DFT results

[MACE-MPA-0 (machine-learned potential)] AgAlSeS in I2₁2₁2₁, no. 24: modulus of rigidity (Hill average) = 16.02 GPa, modulus of elasticity (Hill average) = 43.63 GPa, max. Γ phonon freq. (computed cell) = 399.2 cm^-1, mixing enthalpy with respect to I4̄2d AgAlSe₂ and I4̄2d AgAlS₂ = 10.85 meV per atom, isotropic Poisson ratio (VRH) = 0.362, speed of sound (longitudinal, polycrystalline) = 4.130 km s⁻¹
[PW91] Ge₃Si₃N₈ in R3̄m, no. 166: computed largest spacing between adjacent energy levels near the Fermi level = 1.684 eV, computed highest occupied to lowest unoccupied eigenvalue gap = 1.684 eV
[SCAN] GaSb, (110) slab, around 11 angstroms thick, outermost antimony swapped out for bismuth: conduction band minimum below the vacuum level = 4.02 eV
[revPBE] InGaN₂ in Cm, no. 8: computed E_g = 0.56 eV [measured: In0.5Ga0.5N (alloy, wurtzite, P63mc): band gap 1.75 eV (film, 295 K, optical absorption)]
[GGA-PBEsol] AlBN₂ in R3m, no. 160: computed min. direct gap = 3.849 eV
[GGA-PBEsol] (112̄0)-oriented HfSiC₂ surface in R3m, no. 160, 4.9 Å thick film: ionisation energy = 3.76 eV
[PBE+D3(BJ)] MoSeTe in R3m, no. 160: B_0 = 54 GPa
[PBE+D3(BJ)] NbMoS₄ in Cm, no. 8, atomically thin sheet, 2-layer: density of electronic states g(E) within roughly 0.2 eV on either side of the Fermi level = 0.496 states/eV per atom
[HSE06+D3(BJ)-ATM] HfZrTi2O8 in P2, neutral Hf-on-Ti antisite (site 1 of 2), 36-atom cell: computed largest spacing between adjacent energy levels near the Fermi level = 4.508 eV, computed highest occupied to lowest unoccupied eigenvalue gap = 4.508 eV
[HSE03] Al₃P₂As in P3m1, no. 156, -1.2% in-plane biaxial strain, (0001)-oriented (pseudocubic {111}): computed largest spacing between adjacent energy levels near the Fermi level = 1.726 eV, computed highest occupied to lowest unoccupied eigenvalue gap = 1.726 eV
[GFN1-xTB (tight binding)] InGa₂Al₃As₂P₄ in Cm, no. 8: volume = 22.5 Å3/atom
[revTPSS] (110)-oriented VFeSb surface in F4̄3m, no. 216, 10.2 Å thick film (remark: doubtful): E_vac − E_F = 4.25 eV
[r²SCAN] FeSi-type RuSi in P213, neutral H interstitial, 32-atom cell, Si-rich (remark: doubtful: it includes the strain energy of another functional's geometry): E_f = 0.99 eV
[PBE0@PBE] (101̄0)-oriented Ga₅AlN₆ surface in P31m, no. 157, 4.8 Å thick film: computed E_g = 3.25 eV
[vdW-DF-cx] (100)-oriented TiVO₄ surface in P4̄2₁m, no. 113, 6.8 Å thick film (remark: doubtful): density of electronic states g(E) within roughly 0.2 eV on either side of the Fermi level = 0.292 states/eV per atom, spin polarization near E_F = 70.92 %
[GGA-PBE] SnSSe, atomically thin sheet (remark: doubtful): conduction band minimum below the vacuum level = 5.00 eV
[r²SCAN] SnSi₃C₄ in P3m1, no. 156, neutral Si on the C site (site 3 of 4), 32-atom supercell, -1.5% in-plane biaxial strain, (0001)-oriented in the ordered crystal's frame, pure-element reservoirs: E_f = 4.39 eV
[r²SCAN] InGaAl₂N₄ in Cm, no. 8, neutral Ga self-interstitial, calculated in a cell of 32 atoms: largest atomic shift in the host crystal = 0.689 Å
[HSE06@PBE] Zn₂GeO₄ in I4̄2d, no. 122, neutral Ge vacancy, calculated in a cell of 28 atoms: computed highest occupied to lowest unoccupied eigenvalue gap = 1.915 eV, total magnetic moment per cell = 4 μ_B, largest single-site spin moment (m_max) = 0.461 μ_B
[GGA-PBE] TiO2 in Pnma, (001) surface, 18.0 Å film (remark: doubtful: it includes the strain energy of another functional's geometry): E_surf = 0.65 J/m² [measured: TiO2 (rutile, P42/mnm): mean surface energy 2.2 J/m² (surface enthalpy)]
[LAK] Sc6YGaN8 in P-1 (remark: doubtful: it includes the strain energy of another functional's geometry): mixing enthalpy with respect to C2/m Sc₃YN₄ and C2/m Sc₃GaN₄ = 21.68 meV per atom
[MACE-MPA-0 (machine-learned potential)] (001)-oriented Co₃Se₄ surface in C2/m, no. 12, 5.3 Å thick film: E_surf = 0.55 J/m²
[HSE06@PBE] (101̄0)-oriented ZnTe surface in P6₃mc, no. 186, 7.4 Å thick film: computed min. direct gap = 2.293 eV [measured: bulk ZnTe (F-43m): band gap 2.26 eV]
[GGA-PBE] Ti₃Sn₂Sb₂ in C2/m, no. 12: formation energy from the elements = -0.18 eV/atom